Crystal & Symmetry & Case & Theory & Result & measured \\
\hline
Ca3BiPO8 & R3m & - & HSE06@PBE & computed direct gap Eg,dir 3.132 eV & - \\
Pt2Mo-type VNi2 & Immm & -1% uniaxial deformation along [100] & PET-OMAD-S (machine-learned potential) & V/N 10.9 Å³ per atom & unstrained VNi2 (Immm): volume = 11.57 Å³/atom (diffraction) \\